[HSE03] Li5Cl4Br (I4/mmm), at 8 GPa: calculated Eg^dir = 7.256 eV
[SevenNet-l3i5 (machine-learned potential)] N2 Sr1 Ti1 (P-6m2, no. 187): lowest zone-center optical phonon frequency (negative if imaginary) = -579.6 1/cm
[PBEsol] zinc-blende SiSn: volume per atom = 27.0 Å³/atom
[PBE] Ru5Rh (Pmm2), +2% biaxial strain in the (001) plane, other dimensions held: average nearest-neighbor distance = 2.686 Å, shortest Ru–neighbor distance in the first coordination shell = 2.670 Å, longest Ru–X distance (X = first-shell neighbor) = 2.777 Å
[PBEsol] In1 N2 Y1 (R-3m, no. 166), under an applied pressure of 3 GPa: volume per atom = 13.2 Å³/atom
[PBEsol] ZrRuBi (P-62m), at 4 GPa: lattice parameter along the a axis = 6.858 Å, lattice parameter c = 4.245 Å, ρ = 11.56 g/cm³, average nearest-neighbor distance = 2.760 Å, shortest Ru–neighbor distance in the first coordination shell = 2.667 Å, longest Ru–X distance (X = first-shell neighbor) = 3.327 Å
[optB88-vdW] Bi1 Cl2 Cu1 Se1 (Cmcm, no. 63), same cell size and shape as CuBiSCl2: calculated Eg^dir = 0.860 eV [experiment: unstrained Bi1 Cl2 Cu1 Se1 (Pnma): band gap 1.33 eV (powder, 300 K, diffuse reflectance)]
[r²SCAN] Si: ν_VRH = 0.211, hardness (Vickers, empirical estimate) = 10.48 GPa, speed of sound (longitudinal, polycrystalline) = 9.046 km/s, S-wave velocity of the polycrystalline material = 5.472 km/s, Debye temperature ΘD from the average sound velocity = 662.0 K [experiment: Poisson's ratio 0.22 (298 K), Knoop hardness 1150 kgf/mm² (diamond, 300 K), longitudinal speed of sound 8.43 km/s (approximate, anisotropic), transverse speed of sound 5.41 km/s, Debye temperature 645 K (compiled low-temperature limit)]
[PBEsol] O9 Pb3 Ru2 Sn1 (P4/mmm, no. 123), +2% biaxial strain parallel to (100): calculated band-gap energy = 0.00 eV
[PBEsol] S6 Sn1 Sr2 V1 (P-3m1, no. 164): E_form = -1.09 eV per atom
[HSE06@PBE] 6H-SiC (P6_3mc, no. 186), +1% biaxial strain parallel to (10-10): calculated band-gap energy = 2.79 eV [experiment: unstrained SiC (6H, P63mc): band gap 3.0 eV (indirect)]
[PET-OMat-S (machine-learned potential)] Al1 B1 In2 N4 (Pm, no. 6): volume per atom = 12.1 Å³/atom
[r²SCAN] In2GaAlSb4 (Pmm2), +1.5% uniaxial strain along [010]: lattice parameter along the a axis = 4.490 Å, lattice constant b = 9.119 Å, lattice parameter c = 6.315 Å, ρ = 5.224 g/cm³, average nearest-neighbor distance = 2.725 Å, shortest Al–neighbor distance in the first coordination shell = 2.693 Å
[PBE] Co1 Mo1 Si1 (F-43m, no. 216): compression modulus = 206 GPa
[RPBE] Al2 Co1 Cu1 (Cmme, no. 67), +3% biaxial strain parallel to (001): calculated band-gap energy = 0.00 eV
[PBE] Ca1 Co2 O4 Sr1 (I4/mmm, no. 139), -0.75% biaxial strain parallel to (110): density of states N(E) averaged over approximately EF ± 0.2 eV = 0.688 states/eV per atom, spin polarization around the Fermi energy = -74.64 %, maximum site-projected spin moment = 1.756 μB, strain energy per atom = 0.866 meV atom⁻¹, average of the two in-plane principal stresses (tension taken as positive) = -1.319 GPa
[PBE+D3] Ga1 In1 P2 (Cm, no. 8), under an applied pressure of 1.5 GPa: average electron effective mass = 0.09 m0 [experiment: Ga1 In1 P2 (alloy, F-43m): electron mass 0.092 m_e (film, optically detected cyclotron resonance)]
[Stillinger-Weber (force field)] Zn4SSe2Te (Pmm2), -1% uniaxial strain along [100]: volume per atom = 23.5 Å³/atom
[r²SCAN] Au1 Bi1 Cu3 In1 (P-6m2, no. 187): ρ = 10.75 g/cm³, average nearest-neighbor distance = 2.604 Å, lattice parameter along the a axis = 4.599 Å, lattice parameter c = 5.997 Å, average distance from the Au site to its 11 nearest neighbors = 2.870 Å
[PBE] Li5TaO5 (C2/m) (remark: doubtful): average electron effective mass = 0.97 m0
[PBE] Cd1 Hg1 Se2 (P3m1, no. 156), under an applied pressure of 4 GPa: lattice parameter along the a axis = 4.293 Å, lattice parameter c = 7.020 Å, ρ = 6.979 g/cm³, average nearest-neighbor distance = 2.624 Å, shortest Cd–neighbor distance in the first coordination shell = 2.617 Å, longest Cd–X distance (X = first-shell neighbor) = 2.622 Å
[PBEsol] Mg1 S3 Se1 Zn3 (R3m, no. 160), uniaxial [1-100] strain of +0.5%: volume per atom = 20.9 Å³/atom
[PBEsol] Cu3 Ge1 (P-6m2, no. 187), -0.75% biaxial strain parallel to (0001): volume per atom = 12.7 Å³/atom
[LDA] As2 Ni1 O6 (P-31m, no. 162): E_form = -1.25 eV per atom